Calculated properties

[DFT (r2SCAN)] PrSi (space group Pnma) (remark: 4f moments left out): magnetic moment = 0.00 μB/atom [measured: saturation moment per atom = 1.44 μB (FeB-type orthorhombic, single crystal, 2 K, isothermal magnetisation)]
[r²SCAN+rVV10] TlCd(NO2)3 (space group R3): magnetic moment = 0.00 μB/atom
[DFT (r2SCAN)] Ba2Zn3Ge5 (space group Ibam): magnetic moment = 0.00 μB/atom
[hybrid DFT (HSE06)] PbHfO₃ (space group I4/m): magnetic moment = 0.00 μB/atom
[hybrid DFT (HSE06)] LiGaSi₂O₆ clinopyroxene (space group C2/c): magnetic moment = 0.00 μB/atom
[DFT (r2SCAN)] HfRu₃Ga₂ (space group P3̄m1): magnetic moment = 0.00 μB/atom
[r²SCAN+rVV10] SrGa₂O(BO₃)₂ (space group R3̄c): magnetic moment = 0.00 μB/atom
[DFT (r2SCAN)] Ca₂MnTaO₆ (space group P1̄): magnetic moment = 0.00 μB/atom
[DFT (r2SCAN)] Pb₅Sb₃O₁₂F (space group P6₃/m): magnetic moment = 0.00 μB/atom
[DFT (r2SCAN)] SrYGa3O7 (space group Cmm2): magnetic moment = 0.00 μB/atom
[DFT (r2SCAN)] V₇Ga (space group I4/mmm): magnetic moment = 0.00 μB/atom
[DFT-PBEsol] Ba₁₅Hf₁₆GeO₄₈ (space group R3m): magnetic moment = 0.00 μB/atom
[DFT (r2SCAN)] Pr₅Si₃ (space group I4/mcm) (remark: 4f moments left out): magnetic moment = 0.12 μB/atom
[hybrid DFT (HSE06)] Cu₂MoO₄ (space group I4₁/amd): magnetic moment = 0.00 μB/atom
[DFT-PBEsol] Nb₂MnFe₃ (space group P6₃/mmc) (remark: the magnetic order is undecided): magnetic moment = 0.17 μB/atom
[hybrid DFT (HSE06)] GaAlN2 (space group Pmc21): magnetic moment = 0.00 μB/atom
[DFT (r2SCAN)] NiPd₃ (space group Pm3̄m): magnetic moment = 0.51 μB/atom
[DFT (r2SCAN)] BaSeF6 (space group R-3m): magnetic moment = 0.00 μB/atom
[DFT (r2SCAN)] Rh₂VSn (space group I4/mmm): magnetic moment = 0.00 μB/atom
[r²SCAN+rVV10] IrTaO₄ (space group I4₁md): magnetic moment = 0.00 μB/atom
[r²SCAN+rVV10] CsLaZnTe₃ (space group Cmcm): magnetic moment = 0.00 μB/atom
[DFT (r2SCAN)] GdPdCu₄ (space group F4̄3m): magnetic moment = 1.25 μB/atom
[r²SCANh] BiScTe₃ (space group R3m): magnetic moment = 0.00 μB/atom
[DFT (r2SCAN)] Ir₂Ga₅ (space group C2/c): magnetic moment = 0.00 μB/atom